Simulation summary

According to r²SCAN, NaCa7 [Im-3m] has a magnetic moment per atom of 0.0 μB/atom.
At the r2SCAN+rVV10 level, Li4AgF5 [R-3m, No. 166] shows an enthalpy of formation of -2.8 eV atom⁻¹.
According to HSEsol, TlLaSe2 [R-3m, No. 166] has a calculated band-gap energy of 2.0 eV.
According to r²SCAN, norsethite-type BaFe(CO3)2 [R-3m, No. 166] has a V/N of 12 Å³/atom.
According to PBE, SrYbSc2O5 [Cmcm] has a V/N of 13 Å³/atom.
At the r2SCAN+rVV10 level, 3R-CuRhO2 shows a calculated band-gap energy of 1.0 eV. When CuRhO2 (R-3m) is measured, the band gap is 1.9 eV (3-layer polytype, powder, absorption edge in diffuse reflectance).
At the r2SCAN+U+rVV10 level, LiVBr4 [P21/c, No. 14] shows an enthalpy of formation of -1.2 eV atom⁻¹.
According to r²SCAN, Mg(ClO4)(O2) [F222] has a calculated smallest valence-to-conduction band separation at the same k-point of 1.59 eV.
According to r²SCAN, corundum-type Tl2O3 has a magnetic moment per atom of 0.0 μB/atom.
At the r²SCAN level, ramsdellite MnO2 [Pnma, No. 62] shows a highest magnetic moment on any atom of 2.46 μB, a magnetization of 0.00 T and an energy by which FM order is favored over the best competing order of -50 meV per magnetic atom. As measured, MnO2 (P42/mnm) has an ordered moment of 2.34 μB (for Mn).
According to r²SCAN, HgCdSe2 [P-4m2, No. 115] has an enthalpy of formation of -0.5 eV atom⁻¹.
According to PBE, Ga2(HPO3)3·H2O [P1, No. 1] has a calculated band-gap energy of 4.7 eV.